Within PW91, CuPt-type AsGa₂Sb (remark: doubtful) is found to have a density of states N(E) averaged over approximately EF ± 0.2 eV of 0.024 states/eV per atom.
Within LDA, GaNa₂ in I4/mcm (on the lattice of Na2Au) (remark: doubtful) is found to have a density of states N(E) averaged over approximately EF ± 0.2 eV of 0.403 states/eV per atom.
Within PBE, C₅Hf₄Zr in R-3m (-2% biaxial strain in the (0001) plane) is found to have a density of states N(E) averaged over approximately EF ± 0.2 eV of 0.142 states/eV per atom, an E_strained − E_unstrained of 17.29 meV per atom and an average in-plane stress (σxx + σyy)/2 (tensile > 0) of -11.14 GPa.
Within PBE+D3, K6CTe in P-6m2 (on the lattice of K6CSe) (remark: doubtful) is found to have a density of states N(E) averaged over approximately EF ± 0.2 eV of 0.383 states/eV per atom.
BAs in P63/mmc was studied in r2SCAN+rVV10, where its density of states N(E) averaged over approximately EF ± 0.2 eV equals 0.295 states/eV per atom, its Fermi velocity averaged over the Fermi surface equals 11.86 10⁵ m/s and its energy difference ΔE with respect to the zincblende phase equals 1130 meV per atom.
Al₂Mg in Fd-3m (+0.75% biaxial strain in the (001) plane) was studied in LDA, where its density of states N(E) averaged over approximately EF ± 0.2 eV equals 0.351 states/eV per atom.
Within r2SCAN, N₃VZr₂ in I4/mmm is found to have a density of states N(E) averaged over approximately EF ± 0.2 eV of 0.338 states/eV per atom, a spin polarisation near the Fermi level of 34.48 % and a largest atomic spin magnetic moment of 2.104 Bohr magnetons.
In the lab, Fe3Ge (Pm-3m) shows an ordered moment of 2.2 μB (for Fe, magnetization and Mossbauer spectroscopy). Within RPBE, Fe3Ge in Pm-3m is found to have a density of states N(E) averaged over approximately EF ± 0.2 eV of 0.802 states/eV per atom, a spin polarisation near the Fermi level of -22.39 % and a largest atomic spin magnetic moment of 2.295 Bohr magnetons.